Formula, Space group, Case, lab value, Method, Remark, Result
GePt2Si, "Pmc2_1, #26", -, -, GGA-PBEsol, -, unit cell dimension a 3.655 Å; lattice parameter b 6.019 Å; unit cell dimension c 5.656 Å; ρ_calc 13.10 g/cm^3; avg. NN distance rNN 2.436 Å
C2Nb2TaV, "Cm, #8", [100] axis strained uniaxially by +3.6%, -, r²SCAN, -, unit cell dimension a 11.44 Å; lattice parameter b 3.047 Å; unit cell dimension c 5.343 Å; ρ_calc 9.089 g/cm^3; avg. NN distance rNN 2.127 Å; shortest bond length from Ta to its first coordination sphere 2.159 Å
SSeSn, -, two-dimensional crystal, -, LDA, -, unit cell dimension a 3.701 Å; lattice parameter b 6.395 Å; avg. NN distance rNN 2.599 Å; vertical distance between the top and bottom atoms 3.206 Å
GaIn2S9Sc3, -, two-dimensional crystal, -, GGA-PBEsol, -, unit cell dimension a 6.395 Å; ⟨d⟩ from the Sc site to its 6 NNs 2.587 Å
Al4As3P, "Pmm2, #25", -0.8% isotropic strain within the (001) plane, -, GGA-PBEsol, -, unit cell dimension a 3.953 Å; lattice parameter b 7.907 Å; unit cell dimension c 5.668 Å; ρ_calc 3.409 g/cm^3; avg. NN distance rNN 2.413 Å; shortest bond length from P to its first coordination sphere 2.377 Å
Se, P3121, +1% biaxial strain in the (0001) plane, "unstrained Se (gray hexagonal, P3121): a = 4.366, c = 4.954 Å; unstrained Se (metallic, P3121): density 4.79 g/cm³ (298 K)", PBE+D3(BJ), -, unit cell dimension a 4.100 Å; unit cell dimension c 5.109 Å; ρ_calc 5.289 g/cm^3; avg. NN distance rNN 2.440 Å; shortest bond length from Se to its first coordination sphere 2.440 Å; maximum distance from Se to its first-shell neighbors 2.440 Å
As3Ga4P, "P3m1, #156", 4.5 GPa, -, GGA-PBE, -, unit cell dimension a 3.927 Å; unit cell dimension c 12.95 Å; ρ_calc 5.133 g/cm^3; avg. NN distance rNN 2.399 Å; shortest bond length from Ga to its first coordination sphere 2.353 Å; maximum distance from Ga to its first-shell neighbors 2.446 Å
manganese diiodide, "C2/m, #12", -, MnI2 (P-3m1): density 5 g/cm³, rev-vdW-DF2, -, unit cell dimension a 7.113 Å; lattice parameter b 4.085 Å; unit cell dimension c 6.744 Å; ρ_calc 5.233 g/cm^3; avg. NN distance rNN 2.876 Å; interaxial angle β in the conventional cell 90.20 degrees
GeSeTeZn, "P-6m2, #187", -, -, rev-vdW-DF2, -, unit cell dimension a 4.168 Å; unit cell dimension c 16.17 Å; ρ_calc 4.705 g/cm^3; avg. NN distance rNN 2.612 Å
FeCo2B, Pnma, -, -, GGA-PBEsol, -, unit cell dimension a 5.200 Å; lattice parameter b 6.483 Å; unit cell dimension c 4.346 Å; ρ_calc 8.365 g/cm^3; avg. NN distance rNN 2.035 Å
VWS4, P-6m2, at 1 GPa, -, PBE+D3(BJ), -, unit cell dimension a 3.140 Å; unit cell dimension c 11.72 Å; ρ_calc 6.027 g/cm^3; avg. NN distance rNN 2.372 Å; ⟨d⟩ from the V site to its 6 NNs 2.342 Å
α-Si3N4, P31c, -0.5% biaxial strain in the (0001) plane, "unstrained Si3N4 (trigonal, P31c): density 3.17 g/cm³; unstrained Si3N4 (α, P31c): a = 7.752, c = 5.62 Å (wool, X-ray diffraction)", GGA-PBEsol, -, unit cell dimension a 7.735 Å; unit cell dimension c 5.651 Å; ρ_calc 3.182 g/cm^3; avg. NN distance rNN 1.729 Å; shortest bond length from Si to its first coordination sphere 1.724 Å; maximum distance from Si to its first-shell neighbors 1.751 Å
CoFeNi2, "F-43m, #216", 9 GPa, -, GGA-PBE, -, unit cell dimension a 5.557 Å; ρ_calc 8.986 g/cm^3; avg. NN distance rNN 2.406 Å; shortest bond length from Co to its first coordination sphere 2.406 Å; maximum distance from Co to its first-shell neighbors 2.406 Å; volumetric change -4.197 %
tetragonal tungsten silicide, -, -, "a = 3.212, c = 7.835 Å (MoSi2 type), density 9.75 g/cm³ (MoSi2 type (C11b), X-ray density)", GGA-PBEsol, -, unit cell dimension a 3.204 Å; unit cell dimension c 7.820 Å; ρ_calc 9.930 g/cm^3; avg. NN distance rNN 2.597 Å; shortest bond length from W to its first coordination sphere 2.609 Å; maximum distance from W to its first-shell neighbors 2.615 Å
FePtPdNi, Pmmm, -4.5% biaxial strain in the (010) plane, -, GGA-PBEsol, -, unit cell dimension a 3.457 Å; lattice parameter b 3.983 Å; unit cell dimension c 3.635 Å; ρ_calc 13.80 g/cm^3; avg. NN distance rNN 2.508 Å; shortest bond length from Pt to its first coordination sphere 2.508 Å
Mn3PtN, P-4m2, -2.4% biaxial strain in the (001) plane, -, GGA-PBEsol, -, unit cell dimension a 3.759 Å; unit cell dimension c 3.876 Å; ρ_calc 11.34 g/cm^3; avg. NN distance rNN 2.040 Å; shortest bond length from N to its first coordination sphere 1.884 Å; maximum distance from N to its first-shell neighbors 1.938 Å
GeSb4SnTe8, "C2/m, #12", -1% isotropic strain within the (100) plane, -, rev-vdW-DF2, -, unit cell dimension a 27.83 Å; lattice parameter b 4.286 Å; unit cell dimension c 7.442 Å; ρ_calc 6.385 g/cm^3; avg. NN distance rNN 3.022 Å; shortest bond length from Sb to its first coordination sphere 3.011 Å
BeMgO2, "P3m1, #156", [1-100] axis strained uniaxially by +1%, -, GGA-PBEsol, -, unit cell dimension a 3.026 Å; unit cell dimension c 4.808 Å; ρ_calc 2.867 g/cm^3; avg. NN distance rNN 1.716 Å; shortest bond length from Be to its first coordination sphere 1.588 Å; maximum distance from Be to its first-shell neighbors 1.588 Å
titanium orthosilicate, "I4_1md, #109", -, -, GGA-PBE, -, unit cell dimension a 6.246 Å; unit cell dimension c 5.752 Å; ρ_calc 4.143 g/cm^3; avg. NN distance rNN 1.803 Å; shortest bond length from O to its first coordination sphere 1.754 Å; maximum distance from O to its first-shell neighbors 1.981 Å
Cu8Gd3Pb4, "P6_3mc, #186", -, -, PBE+U, -, unit cell dimension a 9.332 Å; unit cell dimension c 7.801 Å
FeNi6Os, "C2/m, #12", +1.5% isotropic strain within the (001) plane, -, GGA-PBE, -, unit cell dimension a 8.170 Å; lattice parameter b 3.607 Å; unit cell dimension c 7.015 Å; ρ_calc 10.72 g/cm^3; avg. NN distance rNN 2.506 Å; shortest bond length from Os to its first coordination sphere 2.516 Å
Li2NbO6Ta, "C2, #5", -, -, GGA-PBE, -, unit cell dimension a 5.099 Å; lattice parameter b 9.723 Å; unit cell dimension c 5.146 Å; ρ_calc 5.081 g/cm^3; avg. NN distance rNN 1.984 Å
As2PbS2Te2, "R-3m, #166", -, -, rVV10, -, unit cell dimension a 4.067 Å; unit cell dimension c 39.57 Å; ρ_calc 5.945 g/cm^3; avg. NN distance rNN 2.861 Å
Na2HCl, R-3m, -1.6% biaxial strain in the (0001) plane, -, GGA-PBEsol, -, unit cell dimension a 3.662 Å; unit cell dimension c 18.48 Å; ρ_calc 1.914 g/cm^3; avg. NN distance rNN 2.566 Å; shortest bond length from H to its first coordination sphere 2.513 Å; maximum distance from H to its first-shell neighbors 2.513 Å
orthorhombic tridymite (SiO2), C2221, -, "a = 5.034, b = 8.755, c = 8.212 Å (diffraction, on the paper's own axes), density 2.26 g/cm³ (α-tridymite)", GGA-PBEsol, -, unit cell dimension a 5.002 Å; lattice parameter b 8.876 Å; unit cell dimension c 8.318 Å; ρ_calc 2.162 g/cm^3; avg. NN distance rNN 1.615 Å; shortest Si–X distance (X any atom) 1.610 Å
GeTa2Te, "Imm2, #44", -3% isotropic strain within the (010) plane, -, GGA-PBEsol, -, unit cell dimension a 3.420 Å; lattice parameter b 3.730 Å; unit cell dimension c 11.56 Å; ρ_calc 12.66 g/cm^3; avg. NN distance rNN 2.647 Å; shortest bond length from Ge to its first coordination sphere 2.612 Å
Ge2Ni5PtSi4, "Pm, #6", -, -, GGA-PBEsol, -, unit cell dimension a 5.701 Å; lattice parameter b 3.313 Å; unit cell dimension c 7.878 Å; ρ_calc 8.348 g/cm^3; avg. NN distance rNN 2.347 Å; interaxial angle β in the conventional cell 94.03 degrees
HgAgBrI, P3m1, at 6 GPa, -, PBE+D3(BJ), doubtful, unit cell dimension a 3.821 Å; unit cell dimension c 23.57 Å; maximum distance from Hg to its first-shell neighbors 3.594 Å
S3Sb4Se3, "Pmc2_1, #26", [001] axis strained uniaxially by +2.4%, -, PBE+D3(BJ), -, unit cell dimension a 3.903 Å; lattice parameter b 11.06 Å; unit cell dimension c 11.60 Å; ρ_calc 5.440 g/cm^3; avg. NN distance rNN 2.623 Å; shortest bond length from S to its first coordination sphere 2.582 Å
C4Hf2NbTa, "C2/m, #12", -0.5% isotropic strain within the (001) plane, -, GGA-PBE, -, unit cell dimension a 10.66 Å; lattice parameter b 3.201 Å; unit cell dimension c 5.590 Å; ρ_calc 12.00 g/cm^3; avg. NN distance rNN 2.256 Å; shortest bond length from Ta to its first coordination sphere 2.239 Å
AuCs2O6Pt, "Fm-3m, #225", 15 GPa, -, GGA-PBE, -, unit cell dimension a 8.137 Å; ρ_calc 9.294 g/cm^3; avg. NN distance rNN 2.154 Å; shortest bond length from Pt to its first coordination sphere 1.953 Å; maximum distance from Pt to its first-shell neighbors 1.953 Å; volumetric change -12.79 %
Bi2FeO6Sc, "R3, #146", -, -, GGA-PBEsol, -, unit cell dimension a 5.644 Å; unit cell dimension c 14.07 Å; ρ_calc 7.891 g/cm^3; avg. NN distance rNN 2.060 Å